Tb3Si2S8I (C2/c): calculated and measured properties

Volume: calculated: r2SCAN meta-GGA 22.6 Å³/atom; r2SCAN+rVV10 22.28 Å³/atom | experiment: 22.37 Å³/atom (diffraction)
Density: calculated: r2SCAN meta-GGA 4.8 g/cm³; r2SCAN+rVV10 4.88 g/cm³ | experiment: 4.858 g/cm³ (single crystal, calculated from X-ray cell)